Computed values

mu-Nb$_7$Co$_6$, +0.75% biaxial strain in the (0001) plane | DFT (LDA) | N(E) within ~0.4 eV of E$_F$ 1.129 states/eV per atom
Cs$_2$Sr$_8$Si$_3$S$_5$ (space group Fmm2) | DFT-PBEsol (remark: doubtful) | N(E) within ~0.4 eV of E$_F$ 0.448 states/eV per atom
Ru$_3$Co$_6$Ag$_5$ (space group P3m1) | DFT-PBE | N(E) within ~0.4 eV of E$_F$ 0.978 states/eV per atom | spin polarization around the Fermi energy -23.68 % | largest single-site spin moment (m$_{max}$) 1.732 Bohr magnetons
PdNiSi$_2$ (space group Pmm2), -0.75% uniaxial strain along [001] | DFT-PBEsol | N(E) within ~0.4 eV of E$_F$ 0.277 states/eV per atom | strain-induced change in total energy 0.593 meV/atom | uniaxial stress (tension positive) -1.995 GPa
CoNi$_3$Si$_8$ (space group Pmmm), -1% biaxial strain in the (001) plane | DFT-PBE | N(E) within ~0.4 eV of E$_F$ 0.203 states/eV per atom | strain-induced change in total energy 2.420 meV/atom | mean biaxial stress (tension positive) -2.832 GPa
CoNi$_2$B$_3$ (space group C2/m) | DFT (LDA) | N(E) within ~0.4 eV of E$_F$ 0.370 states/eV per atom
La-123 (Ba$_2$LaCu$_3$O$_7$), +2% biaxial strain in the (001) plane, other dimensions held | DFT-r2SCAN | N(E) within ~0.4 eV of E$_F$ 0.400 states/eV per atom | mean biaxial stress (tension positive) 5.999 GPa
HfNb$_3$Si$_2$C$_6$ (space group P3m1) | DFT-PBE | N(E) within ~0.4 eV of E$_F$ 0.288 states/eV per atom
ordered W$_{0.75}$Mo$_{0.25}$Si$_2$ (space group C2/m), -2.25% uniaxial strain along [100] | DFT-PBEsol | N(E) within ~0.4 eV of E$_F$ 0.124 states/eV per atom | strain-induced change in total energy 9.874 meV/atom | uniaxial stress (tension positive) -10.57 GPa
Ti2NbW3Al10 (space group P4mm), -1.5% biaxial strain in the (110) plane | MS2 | N(E) within ~0.4 eV of E$_F$ 0.469 states/eV per atom
Mn$_2$InSb (space group P$\bar{6}$m2) | DFT-PBEsol | N(E) within ~0.4 eV of E$_F$ 0.723 states/eV per atom | spin polarization around the Fermi energy -18.18 % | largest single-site spin moment (m$_{max}$) 2.422 Bohr magnetons
WMo$_2$VSe$_8$ (space group P$\bar{6}$m2) | DFT-PBEsol | N(E) within ~0.4 eV of E$_F$ 0.188 states/eV per atom | spin polarization around the Fermi energy -17.91 % | largest single-site spin moment (m$_{max}$) 0.753 Bohr magnetons
Co$_3$Pd (space group Imm2), spins alternating (100) planes | DFT (LDA) | N(E) within ~0.4 eV of E$_F$ 2.072 states/eV per atom | largest single-site spin moment (m$_{max}$) 1.504 Bohr magnetons
Fe$_3$PtPd$_4$Ni$_4$ (space group Pmm2), +0.75% shear strain between [100] and [010] | DFT-PBE | N(E) within ~0.4 eV of E$_F$ 0.951 states/eV per atom | spin polarization around the Fermi energy -58.36 % | largest single-site spin moment (m$_{max}$) 3.201 Bohr magnetons | strain-induced change in total energy 0.236 meV/atom | shear stress 0.782 GPa
TaNbCN (space group P$\bar{6}$) | DFT-r2SCAN | N(E) within ~0.4 eV of E$_F$ 0.371 states/eV per atom
orthorhombic PVO$_4$ (space group Cmcm), -1.5% biaxial strain in the (001) plane | DFT-PBEsol | N(E) within ~0.4 eV of E$_F$ 0.440 states/eV per atom | spin polarization around the Fermi energy 99.99 % | largest single-site spin moment (m$_{max}$) 1.870 Bohr magnetons | strain-induced change in total energy 3.653 meV/atom | mean biaxial stress (tension positive) -3.647 GPa; vs observed: PVO4 (Cmcm): ordered moment 0.8 μB (for V, at 2 K, by neutron diffraction, on a powder)
Ga$_2$SbB$_3$N$_6$ (space group P3m1) | revTPSS | N(E) within ~0.4 eV of E$_F$ 0.137 states/eV per atom
TaTiSe$_4$ (space group P$\bar{3}$m1) | DFT (LDA) | N(E) within ~0.4 eV of E$_F$ 0.593 states/eV per atom
CrN (space group I4/mmm), -1.5% biaxial strain in the (001) plane | DFT-r2SCAN | N(E) within ~0.4 eV of E$_F$ 0.215 states/eV per atom | largest single-site spin moment (m$_{max}$) 2.542 Bohr magnetons; vs observed: unstrained CrN (phase not stated): ordered moment 2.4 μB (for Cr, 77 K)
Hf3V2Se6Te4 (space group P3m1) | PBE+D3(BJ) | N(E) within ~0.4 eV of E$_F$ 0.433 states/eV per atom | spin polarization around the Fermi energy 42.64 % | largest single-site spin moment (m$_{max}$) 1.248 Bohr magnetons
Li$_6$In$_5$Al (space group P3m1), at 10 GPa | revPBE+D3(BJ) | N(E) within ~0.4 eV of E$_F$ 0.144 states/eV per atom
ZrFe$_6$Ge$_6$ (space group P6/mmm) | DFT (LDA) | N(E) within ~0.4 eV of E$_F$ 0.994 states/eV per atom | spin polarization around the Fermi energy -27.56 % | largest single-site spin moment (m$_{max}$) 1.751 Bohr magnetons; vs observed: ordered moment 1.96 μB (for Fe, 2 K, powder neutron diffraction)
NaNb4O5F (space group P4/mmm), -2% biaxial strain in the (001) plane | optB88-vdW | N(E) within ~0.4 eV of E$_F$ 0.242 states/eV per atom | strain-induced change in total energy 17.29 meV/atom | mean biaxial stress (tension positive) -11.03 GPa
WMo$_2$VS$_8$ (space group Imm2), -2.4% biaxial strain in the (010) plane | DFT (LDA) | N(E) within ~0.4 eV of E$_F$ 0.281 states/eV per atom | strain-induced change in total energy 18.43 meV/atom | mean biaxial stress (tension positive) -7.705 GPa
K$_2$W$_3$O$_9$ (space group P$\bar{3}$m1) | DFT-PBE | N(E) within ~0.4 eV of E$_F$ 0.166 states/eV per atom
Ir$_2$Ni$_6$GeSi$_7$ (space group Pm), -1% biaxial strain in the (001) plane | DFT-PBEsol | N(E) within ~0.4 eV of E$_F$ 0.268 states/eV per atom | strain-induced change in total energy 2.359 meV/atom | mean biaxial stress (tension positive) -3.063 GPa
B$_2$NAs (space group Pm) | DFT-PBEsol | N(E) within ~0.4 eV of E$_F$ 0.138 states/eV per atom
Ti$_3$W$_3$C$_5$ (space group Cm) | WC | N(E) within ~0.4 eV of E$_F$ 0.357 states/eV per atom
NiPdGe$_2$Co$_4$O$_8$ (space group C2/m) | DFT-PBE | N(E) within ~0.4 eV of E$_F$ 0.287 states/eV per atom | spin polarization around the Fermi energy -2.47 %
Hf$_3$Zr$_2$TiN$_6$ (space group C2/m), +1.2% uniaxial strain along [001] | DFT-r2SCAN | N(E) within ~0.4 eV of E$_F$ 0.323 states/eV per atom | strain-induced change in total energy 1.604 meV/atom | uniaxial stress (tension positive) 4.221 GPa
BiTaC$_2$ (space group P3m1) | PBE+D3(BJ) | N(E) within ~0.4 eV of E$_F$ 0.334 states/eV per atom
Mn3PtN (space group R-3m) | DFT-PBEsol | N(E) within ~0.4 eV of E$_F$ 1.191 states/eV per atom | largest single-site spin moment (m$_{max}$) 2.170 Bohr magnetons